| Crystal | Symmetry | Method | Remark | V/N [Å³/atom] | experiment |
|---|---|---|---|---|---|
| PtSn4-type Sn₄Ir | - | PBE | - | 24 | Sn4Ir (I41/acd): volume 22.66 Å³/atom (diffraction) |
| Sn₄As₃ | R3̄m, #166 | PBEsol | - | 25 | volume 24.76 Å³/atom (diffraction) |
| Sn₂SiGe₃ | Cm, #8 | PET-OMat-S (machine-learned potential) | - | 27 | - |
| CuSnO₂ | P4mm, #99 | LDA | doubtful: it relaxed to a cell whose proportions differ from the given one's by over 8% | 14 | - |
| Zn₄CdSTe₄ | Imm2, #44 | PET-MAD-S 1.6 (machine-learned potential) | - | 28 | - |
| HfZrCl8 | P2 | LDA | - | 25 | - |
| KCsGeF₆ | P3m1, #156 | PET-MAD-S 1.6+D3(BJ) (machine-learned potential) | - | 16 | - |
| cubic double perovskite WNiSr₂O₆ | - | PBE | - | 13 | WNiSr2O6 (I4/m): volume 12.22 Å³/atom (diffraction) |
| chalcopyrite SnMgAs₂ | I4̄2d, #122 | PBE | - | 29 | - |
| thortveitite (Sc₂Si₂O₇) | C2/m, #12 | rigid-ion Morse (force field) | - | 12 | volume 11.47 Å³/atom (diffraction) |
| ilmenite-type NbLiO₃ | - | MACE-MPA-0 (machine-learned potential) | - | 12 | volume 11.26 Å³/atom (diffraction) |
| RuCoAl4 | R-3m | SevenNet-l3i5 (machine-learned potential) | - | 16 | - |
| SiO₂ | Pna2₁, #33 | rigid-ion Morse (force field) | doubtful | 15 | SiO2 (P3121): volume 12.58 Å³/atom (diffraction) |
| PbSnF₄ | P4/mmm, #123 | PBE | - | 17 | - |
| rock-salt KF | - | PBEsol | - | 19 | volume 19.11 Å³/atom (diffraction) |
| body-centered tetragonal In | - | PBE | - | 27 | volume 26.14 Å³/atom (diffraction) |
| hexagonal NiMnGe | P6₃/mmc, #194 | PBE | - | 13 | - |
| MoSeTe | P6₃mc, #186 | PBE+D3(BJ) | - | 22 | - |
| AlSc₃In₂N₆ | Cm, #8 | PBE | - | 14 | - |
| Al₂Ga₄P₃N₃ | C222, #21 | PET-OMAD-S+D3(BJ) (machine-learned potential) | - | 15 | - |
| Mo₂WNbS₈ | Pmm2, #25 | PBE+D3(BJ) | - | 18 | - |
| Si₂GeSn | P3m1, #156 | r2SCAN | - | 24 | - |
| Zr4AlPb | P-6m2 | EAM (force field) | - | 25 | - |
| Sn4Sb2BrCl | P2/m | MACE-MPA-0 (machine-learned potential) | - | 31 | - |